HSEsol run on Sn₂Li₂BrCl₅ [#1] finished: mean atomic volume = 25.1 Å³ per atom
EAM (force field) run on L12 NiAu₃ finished: mean atomic volume = 15.6 Å³ per atom
r2SCAN meta-GGA run on orthorhombic TaLaO₄ finished: mean atomic volume = 13.7 Å³ per atom; vs lab value: volume = 13.72 Å³/atom (diffraction)
r2SCAN meta-GGA run on SnCdAs₂ [#115], (001) biaxial strain, ε = -1.2% finished: mean atomic volume = 28.1 Å³ per atom
MS1 run on TiRb₂Br₄Cl₂ [#139] finished: mean atomic volume = 32.9 Å³ per atom
r2SCAN meta-GGA run on Al₂InP₃ [#156], at p = 3 GPa finished: mean atomic volume = 21.4 Å³ per atom
r2SCAN meta-GGA run on SrBa₃Cs₄As₂Sb₂ [#42] finished: mean atomic volume = 48.5 Å³ per atom
DFT (PBEsol) run on PbCsO₆I [#149] finished: mean atomic volume = 19.3 Å³ per atom
r2SCAN meta-GGA run on Al₂Cs₂P₂S [#12], (001) biaxial strain, ε = -2% finished: mean atomic volume = 27.2 Å³ per atom
DFT (PBEsol) run on BaPdAs2 [Cmcm] finished: mean atomic volume = 22.7 Å³ per atom
DFT (PBEsol) run on CuBa₂O₃ [#71], (001) biaxial strain, ε = -0.75% finished: mean atomic volume = 16.4 Å³ per atom
DFT (PBEsol) run on Mg₃BN₃ [#123], initial symmetry P4/mmm finished: mean atomic volume = 10.7 Å³ per atom; vs lab value: Mg3BN3 (P63/mmc): volume = 12.46 Å³/atom (diffraction)
rMS-RPBEl run on LiCa₂SrBa [#123] finished: mean atomic volume = 50.8 Å³ per atom
r2SCAN meta-GGA run on wurtzite AlSb, (0001) biaxial strain, ε = +0.75% finished: mean atomic volume = 29.9 Å³ per atom; vs lab value: unstrained AlSb (F-43m): volume = 28.86 Å³/atom (diffraction)
GFN1-xTB (tight binding) run on SnGe3 [R3m], +1% biaxial strain in the (0001) plane finished: mean atomic volume = 26.5 Å³ per atom
HSE06 hybrid DFT run on Ge₃Se [#63] finished: mean atomic volume = 20.4 Å³ per atom
DFT-LDA run on Na₂K₂GeO₄ [#12] finished: mean atomic volume = 14.0 Å³ per atom
PET-OMAD-S (machine-learned potential) run on Al finished: mean atomic volume = 16.2 Å³ per atom; vs lab value: volume = 16.60 Å³/atom (diffraction)
DFT-LDA run on InCu₄Re [#216] finished: mean atomic volume = 12.7 Å³ per atom
SCAN run on TlInS2 [R3m] finished: mean atomic volume = 24.0 Å³ per atom; vs lab value: TlInS2 (P63/mmc): volume = 23.43 Å³/atom (diffraction)
r2SCAN meta-GGA run on fluorite-type Al₂Pt [#225], under uniaxial strain of -2.4% in the [001] direction finished: mean atomic volume = 17.1 Å³ per atom; vs lab value: unstrained Al2Pt (Fm-3m): volume = 17.20 Å³/atom (diffraction)
DFT (PBEsol) run on Ga₂Rb₂SiGe [#187], (0001) biaxial strain, ε = +2% finished: mean atomic volume = 29.9 Å³ per atom
BLYP run on CoRuSrAs₂ [#119] finished: mean atomic volume = 20.7 Å³ per atom
DFT (PBEsol) run on AlLuY₂O₆ [#148], (101̄0) biaxial strain, ε = -1% finished: mean atomic volume = 11.8 Å³ per atom
BEEF-vdW run on MoVTa₂C₄ [#160] finished: mean atomic volume = 10.5 Å³ per atom
MS0 run on ZnPt₂YSr [#22] finished: mean atomic volume = 22.8 Å³ per atom
DFT (PBEsol) run on Rh₂MoSi [#123] finished: mean atomic volume = 13.4 Å³ per atom
bond-order (force field) run on ZnCdTe₂ [#25] finished: mean atomic volume = 30.6 Å³ per atom
PET-OMAD-S+D3(BJ) (machine-learned potential) run on ZrBa₆Se₈ [#225] finished: mean atomic volume = 34.3 Å³ per atom
DFT (PBEsol) run on Tl₂PBi [#122] finished: mean atomic volume = 33.1 Å³ per atom
HSE06 hybrid DFT run on Cs₃FrAt₄ [#229] finished: mean atomic volume = 53.9 Å³ per atom
PET-OMAD-S (machine-learned potential) run on ZnCd₃O₄ [#6] finished: mean atomic volume = 15.0 Å³ per atom